Simulation summary

| Formula | Symmetry | Case | Theory | Average volume per atom [Å³ per atom] | observed |
|---|---|---|---|---|---|
| iron | #225 | +4.5% equibiaxial strain in (110) | PBEsol | 10.7 | unstrained Fe (Fm-3m): volume 11.58 Å³/atom (diffraction) |
| SnZrSrBaO6 | #216 | +2.4% equibiaxial strain in (001) | rigid-ion Morse (force field) | 14.7 | - |